Crystal  Space group  Case  Method  Remark  Result  experimental value
Pt-Ni-Al compound PtNiAl₃  Cm  silicon atom occupying an aluminum lattice site (Si_Al) (next to 6 Al, 2 Ni and 3 Pt), under -0.5% of biaxial strain in the (11-20) plane, 1 in 18  r2SCAN meta-GGA  -  electronic density of states near the Fermi level (within about 0.4 eV) 0.210 states/eV per atom  -
Nb₂AsP  Imm2  (0 1 0) facet, 6.8 Å film  RPBE  -  electronic density of states near the Fermi level (within about 0.2 eV) 0.561 states/eV per atom  -
Ti₂CN  R3̄m  neutral carbon-site vacancy (V_C), 28-atom cell, from the pure elements  DFT (PBE)  -  formation energy E_f 0.80 eV  -
iron nickel iodide (FeNiI₄)  P2₁/m  -  rVV10  -  ΔHf -0.43 eV atom⁻¹  -
γ-brass Au₅Cd₈  -  neutral native gold interstitial (Auᵢ), 26-atom cell  r2SCAN meta-GGA  -  maximum change in position of a host atom 1.876 Å  -
CuAu-I-type PtMn  -  (1 0 1) facet, 8.9 Å film  r2SCAN meta-GGA  not the ground state  magnetization M 2.30 Bohr magnetons per atom  -
hafnium platinum nickel silicide (Hf₂Pt₅NiSi₈)  Pm  -  r2SCAN meta-GGA  -  average volume per atom 15.8 Å³/atom  -
NbPS  Immm  neutral S-on-Nb antisite, 30-atom cell, from the pure elements  DFT (PBE)  -  formation energy E_f 4.27 eV  -
MoSSe  P6̄m2  arsenic atom occupying a selenium lattice site (As_Se) (site 1 of 2), 1 in 12  PBE0  doubtful: the k-mesh, or the interpolation on it, may be too coarse  computed max. energy gap near EF 0.286 eV  MoSSe (Janus 1H monolayer, P3m1): optical gap 1.75 eV (monolayer, 77 K, photoluminescence)
gallium indium oxide (GaInO₃)  R3̄  (0001) facet, 18.8 Å film  DFT (PBEsol)  -  average nearest-neighbor distance 1.986 Å; slab thickness between the outermost nuclei 16.70 Å; closest atom–atom distance 1.919 Å  -
Pt-Cu-Al compound PtCuAl₄  I422  -  MS2  doubtful: it includes the strain energy of another functional's geometry  ΔHf -0.46 eV atom⁻¹  -
Ba-Mg-Y compound BaMg₄Y  P6̄m2  -  PET-MAD-S 1.6 (machine-learned potential)  -  ΔHf -0.08 eV atom⁻¹  -
Li₄OI₂  I4/mmm  free-standing 2D crystal, 2 layers  PBE+D3(BJ)  -  conduction band minimum below the vacuum level 1.45 eV  -
Au₄Pb₂As₂PSb  Cm  -  TPSS  doubtful: it includes the strain energy of another functional's geometry  ΔE_mix vs. Cm Au₄Pb₂P₃Sb and Cm Au₄Pb₂As₃Sb 5.259 meV per atom  -
potassium chloride (KCl)  -  (110)-oriented film, about 11 Å thick, with Ag for the outermost K  PBE0@PBE  -  valence band maximum below the vacuum level 8.46 eV  -
YInB₂N₄  Cm  (0 1 0) facet, 5.8 Å film  DFT (PBEsol)  -  computed energy gap 0.80 eV  -